GW (G₀W₀@PBE) run on zincblende AlAs finished: calculated energy gap = 1.97 eV [lab value: band gap 2.16 eV]
HSEsol run on Li2TaNbO6 (space group R3, #146) finished: calculated energy gap = 4.93 eV